Computed values

ordered In0.75Al0.25P0.5Sb0.5 (space group P-4m2, tetragonal)
functional: DFT (LDA)
volume per atom: 27.5 A^3/atom

PtCd2Ag2 intermetallic (space group Cm, monoclinic)
functional: PET-OMAD-S (machine-learned potential)
volume per atom: 17.2 A^3/atom

ScIn6GaN8 (space group P3m1)
functional: DFT-PBEsol
volume per atom: 14.8 A^3/atom

ordered Cd0.75Hg0.25S (space group Pm-3m, cubic)
functional: r2SCAN+D3(BJ)
volume per atom: 20.2 A^3/atom

Sc5FePd4 intermetallic (space group P4/mmm, tetragonal)
functional: MS0
volume per atom: 17.3 A^3/atom

Fe4CoGa5 intermetallic (space group P4/mmm, tetragonal), -2% biaxial strain in the (001) plane
functional: DFT-PBEsol
volume per atom: 11.4 A^3/atom

GeSi2 (space group P3m1, trigonal)
functional: GFN1-xTB (tight binding)
volume per atom: 22.7 A^3/atom

Ba5Zn6 intermetallic (space group P-6m2, hexagonal)
functional: hybrid DFT (HSE06)
volume per atom: 32.3 A^3/atom

Hf3Ir (space group Pm-3n)
functional: SOGGA
volume per atom: 18.5 A^3/atom

IrRuO3 (space group Pm-3m)
functional: DFT (r2SCAN)
volume per atom: 11.7 A^3/atom

ordered Hf0.8Zr0.2Ag (space group P4/mmm, tetragonal)
functional: hybrid DFT (HSE06)
volume per atom: 19.6 A^3/atom

Rh5PtNi4 intermetallic (space group P3m1, trigonal), -2.4% uniaxial strain along [0001]
functional: hybrid DFT (HSE06)
remark: doubtful
volume per atom: 13.1 A^3/atom

MgGa2O4 (magnesium gallium oxide) (space group Pnma, orthorhombic)
functional: DFT-PBEsol
volume per atom: 9.5 A^3/atom

Ti3Ir2NiAl2Si (space group Amm2, orthorhombic)
functional: DFT-PBEsol
volume per atom: 14.2 A^3/atom

cerium telluride Ce3Te4 (space group I-43d, cubic)
functional: DFT-PBEsol
volume per atom: 29.2 A^3/atom

Pd3Ni2AgIn2 (space group R3m)
functional: DFT-PBEsol
volume per atom: 15.0 A^3/atom

Ir2Rh3Ag intermetallic (space group P3m1, trigonal), +1.5% uniaxial strain along [0001]
functional: DFT (r2SCAN)
volume per atom: 14.6 A^3/atom

Ni2CuZn (space group Fm-3m)
functional: DFT (r2SCAN)
volume per atom: 11.2 A^3/atom

Ta6CrMo5 intermetallic (space group Immm, orthorhombic), +3% biaxial strain in the (010) plane
functional: DFT (r2SCAN)
volume per atom: 16.9 A^3/atom

Mo4Ru3Co intermetallic (space group I4/mmm, tetragonal)
functional: DFT (r2SCAN)
volume per atom: 14.2 A^3/atom

Zr3Ru2Fe intermetallic (space group P4/mmm, tetragonal), at 12 GPa
functional: DFT-PBEsol
volume per atom: 15.5 A^3/atom

yttrium manganese iron germanide Y2MnFe3Ge4 (space group C222, orthorhombic)
functional: DFT-PBEsol
volume per atom: 15.7 A^3/atom

BaTi2O5 (space group C2/m), at 8 GPa
functional: rigid-ion Morse (force field)
volume per atom: 12.6 A^3/atom
measured: BaTi2O5 (C2/m) at ambient pressure: volume 12.68 Å³/atom (diffraction)

Mg3BN3 (magnesium boronitride) (space group P4/mmm, tetragonal), +1% biaxial strain in the (001) plane
functional: DFT-PBEsol
volume per atom: 10.8 A^3/atom
measured: unstrained Mg3BN3 (P63/mmc): volume 12.46 Å³/atom (diffraction)

yttrium copper silicide YCuSi (space group P4/nmm, tetragonal)
functional: optB88-vdW
volume per atom: 18.5 A^3/atom
measured: YCuSi (P63/mmc): volume 18.49 Å³/atom (diffraction)

Fe3Ni5 intermetallic (space group P4/mmm, tetragonal)
functional: EAM (force field)
volume per atom: 11.2 A^3/atom

Fe2Co7Pt3 intermetallic (space group Cm, monoclinic)
functional: DFT-PBEsol
volume per atom: 11.9 A^3/atom

LuCo2Ga2 intermetallic (space group I4/mmm, tetragonal)
functional: PET-OMat-S (machine-learned potential)
volume per atom: 15.8 A^3/atom

La4IrO7 (space group C2/m)
functional: SevenNet-0 (machine-learned potential)
volume per atom: 15.7 A^3/atom

BaCu2Bi4 intermetallic (space group Cmmm, orthorhombic)
functional: rev-vdW-DF2
volume per atom: 28.2 A^3/atom

B6NP5 (space group Pmm2), +1.5% biaxial strain in the (001) plane
functional: hybrid DFT (HSE06)
volume per atom: 10.8 A^3/atom

La2Au6Zn (space group P-3m1)
functional: PET-MAD-S 1.6 (machine-learned potential)
volume per atom: 21.6 A^3/atom